compound	space group	case	method	remark	result	experiment
Ga4P2AsSb (11-20)	R3m, No. 160	4.1 Å thick film	DFT-PBE	-	γ_surf 0.40 J m⁻²	-
4Hb-TaSe2	P63/mmc, No. 194	sheet, thickness 1 layer	PET-OMat-S (machine-learned potential)	doubtful: it includes the strain energy of another functional's geometry	formation energy from the elements -0.79 eV/atom	-
Ga3AlO6	Cm	neutral Al-on-Ga antisite (site 1 of 3), 30-atom cell	PBE+D3(BJ)	-	calculated widest band gap in the vicinity of the Fermi level 2.420 eV; calculated E_LUMO − E_HOMO 2.420 eV	Al0.5Ga1.5O3 (alloy, monoclinic beta, C2/m): band gap 5.15 eV (film, XPS energy loss onset)
ZnSnO3	C2/m, No. 12	-	DFT-PBEsol	without LO-TO splitting	maximum zone-center phonon frequency (no LO-TO splitting) 680 cm⁻¹	-
Cu2InAlSe4	P-3m1	(11-20) surface, 3.9 Å film	DFT (LDA)	doubtful: it includes the strain energy of another functional's geometry	γ_surf 0.27 J m⁻²	-
wurtzite ZnO (10-10)	-	11.2 Å thick film	DFT (LDA)	-	γ_surf 1.42 J m⁻²	-
Cu2Sb	P4/nmm, No. 129	Cu-site Co (12-fold site), -1.5% biaxial strain in the (001) plane, 1/16 doping	PET-OMat-S (machine-learned potential)	-	substitutional energy 0.03 eV	-
orthorhombic BaI2 (001)	-	21.1 Å thick film	DFT (r2SCAN)	-	EA 2.08 eV	-
NiCuAl2	Cm, No. 8	Cu-site Fe, x_Fe = 11.1%	DFT-PBE	-	unit-cell parameter a 8.880 angstrom; b-axis lattice constant 2.919 angstrom; lattice parameter c 4.160 angstrom; average distance from the dopant site to its 13 nearest neighbors 2.659 angstrom; volumetric strain based on volume per atom -0.430 %	-
LuNi2B2C	I4/mmm, No. 139	-	DFT (r2SCAN)	-	cell volume per atom 10.4 Å³ per atom	-
Cd3HgSSe3	R3m, No. 160	-	DFT-PBEsol	-	density 6.111 g/cm3; mean nearest-neighbor separation 2.576 angstrom; unit-cell parameter a 8.528 angstrom; lattice parameter c 10.44 angstrom; mean interatomic distance between selenium and its 4 nearest neighbouring atoms 2.633 angstrom	-
wurtzite AlN	P63mc	(10-10) surface, 8.1 Å film	DFT-PBEsol	-	IP 5.69 eV	AlN (P63mc): ionisation energy 9.5 eV (air-exposed epitaxial film, unchanged after sputter and anneal, synchrotron ARUPS)
BiSbSTe2	Pm	-	DFT-PBEsol	-	lowest zone-center optical phonon frequency (negative if imaginary) 36.62 cm⁻¹	-
Se	P3121, No. 152	-	PBE+D3(BJ)	-	unit-cell parameter a 4.133 angstrom; lattice parameter c 5.122 angstrom	a = 4.36 Å (hexagonal, 298 K)
Ru2CoCuAl8	P4/mmm, No. 123	-	DFT-PBE	-	DOS near EF (about ±0.4 eV) 0.387 states/eV per atom; Hill shear modulus 67.71 GPa; E_VRH 170.6 GPa; highest phonon frequency at q = 0 for the cell used in the calculation 441.1 cm⁻¹	-
zinc-blende Si0.5Ge0.5 (110)	-	film thickness: 6.0 Å, termination: H	HSEsol	-	IP 5.19 eV	-
InGaAsBi (11-20)	R3m, No. 160	4.4 Å thick film	DFT-PBEsol	-	EA 3.69 eV	-
ZrMo2 Laves phase	-	neutral Mo-site vacancy, 24-atom supercell	DFT (r2SCAN)	-	average outward relaxation of the first-neighbor shell around the defect -0.101 angstrom; maximum host-atom displacement 0.101 angstrom	-
GeSiO4	P-421m	(100) surface, 6.5 Å film	DFT-PBEsol	-	IP 8.52 eV	-
LaMn2Si2 (101)	I4/mmm, No. 139	7.5 Å thick film	DFT-PBE	-	DOS near EF (about ±0.2 eV) 0.828 states/eV per atom; spin polarization around the Fermi energy -5.31 %; highest spin magnetic moment among all atomic sites 2.616 μ_B	-
Hf2N2ClBr	R3m, No. 160	sheet, 2 monolayers	DFT (LDA)	-	calculated direct gap Eg,dir 2.092 eV	-
MgCuAl2	Cmcm, No. 63	-	DFT (LDA)	-	DOS near EF (about ±0.2 eV) 0.272 states/eV per atom	-
TlVO3	R-3, No. 148	-	DFT-PBEsol	-	formation energy from the elements -1.47 eV/atom	-
MgTaNbO6	P-421m, No. 113	-	vdW-DF-cx	-	calculated direct gap Eg,dir 2.378 eV	-